Calculated properties

RbAg$_{2}$YCl$_{6}$ (R$\bar{3}$, no. 148) by PBEsol => cell volume per atom 30.3 Å³/atom
TaMoN (P4/nmm, no. 129) by r2SCAN (remark: without LO-TO splitting) => highest phonon wavenumber at q = 0 (without LO–TO splitting) 597 cm⁻¹
Au$_{2}$AgZn (P4/mmm, no. 123), at a pressure of 9 GPa by r²SCAN+SOC => computed band gap E$_{g}$ 0.00 eV
BeCN2 (I-4m2) by r2SCAN => cell volume per atom 9.5 Å³/atom
Mg$_{3}$Sn$_{3}$S$_{4}$Se$_{2}$ (P3m1, no. 156) by PET-OMat-S (machine-learned potential) => cell volume per atom 22.2 Å³/atom
GeSbF$_{5}$ (C2/c, no. 15) by r2SCAN (remark: doubtful) => directional harmonic mean hole mass ⟨1/m$_{h}$*⟩⁻¹ 0.894 mₑ
Ti$_{4}$In$_{3}$ (P6/mmm, no. 191) by PBEsol => cell volume per atom 18.5 Å³/atom
hexagonal lithium peroxide (P6$_{3}$/mmc, no. 194) by SevenNet-l3i5 (machine-learned potential) => formation energy from the elements -1.41 eV atom⁻¹ [measured: formation enthalpy = -636 kJ/mol for Li2O2 (298 K)]
SrCaNBr (R-3m) by LDA => elastic constant C$_{33}$ 113.1 GPa, elastic constant C$_{44}$ 36.31 GPa, Poisson's ratio from the Hill-averaged bulk and shear moduli 0.247, longitudinal sound speed in the polycrystalline material 5.104 km/s, transverse elastic wave velocity in the polycrystal 2.957 km/s, θ$_{D}$ from the mean sound velocity 354.3 K
Al$_{2}$Cu (C2/m, no. 12) by r²SCAN+SOC => cell volume per atom 14.3 Å³/atom [measured: Al2Cu (I4/mcm): volume = 14.96 Å³/atom (diffraction)]
RbK₃Na₂Sb₂ (P3m1, #156) by HSE06 => computed E$_{g}$^dir 0.892 eV
InAl$_{3}$P$_{2}$SbAs (Amm2, no. 38), at a pressure of 6 GPa by rVV10 (remark: without LO-TO splitting) => highest phonon wavenumber at q = 0 (without LO–TO splitting) 419 cm⁻¹